{"compound": "LiMnO2 (lithium manganese oxide)", "space_group": "Fddd", "method": "PBE+U", "volume [Å^3/atom]": 10, "experiment": "LiMnO2 (Pmmn): volume 9.23 Å³/atom (diffraction)"}
{"compound": "Ti2Nb2CoRu3", "space_group": "Fmmm", "system": "-2.25% biaxial strain in the (100) plane", "method": "PET-OMat-S (machine-learned potential)", "volume [Å^3/atom]": 15}
{"compound": "Rh2O3(II)-type In2O3", "system": "(001) in-plane biaxial strain of +1.5%", "method": "MACE-MPA-0 (machine-learned potential)", "volume [Å^3/atom]": 13, "experiment": "unstrained In2O3 (R-3c): volume 12.61 Å³/atom (diffraction)"}
{"compound": "cubic F2Sr", "system": "(110) in-plane biaxial strain of +2%", "method": "PBEsol", "volume [Å^3/atom]": 16, "experiment": "unstrained F2Sr (Fm-3m): volume 15.54 Å³/atom (diffraction)"}
{"compound": "Fe7Pd", "space_group": "Cmmm", "system": "-1% uniaxial strain along [100]", "method": "CHGNet 0.3.0 (machine-learned potential)", "volume [Å^3/atom]": 12}
{"compound": "GaBAsSb", "space_group": "R3m", "method": "r²SCAN+rVV10", "volume [Å^3/atom]": 20}
{"compound": "ZrTaC2", "space_group": "P3m1", "method": "PBE", "volume [Å^3/atom]": 12}
{"compound": "TiNbCu2 intermetallic", "space_group": "Pmm2", "method": "PBE", "volume [Å^3/atom]": 15}
{"compound": "PbCdSn2S4 (lead cadmium tin sulfide)", "space_group": "C2/m", "system": "(100) in-plane biaxial strain of -2.25%", "method": "MACE-MPA-0 (machine-learned potential)", "volume [Å^3/atom]": 25}
{"compound": "PdNiSi4 (palladium nickel silicide)", "space_group": "R-3m", "method": "PBE", "volume [Å^3/atom]": 15}
{"compound": "CoNi4Si10", "space_group": "Immm", "system": "-1.2% biaxial strain in the (001) plane", "method": "GFN1-xTB (tight binding)", "volume [Å^3/atom]": 15}
{"compound": "Sc2BiAlO6 (scandium bismuth aluminum oxide)", "space_group": "P-6m2", "method": "PBEsol", "volume [Å^3/atom]": 13}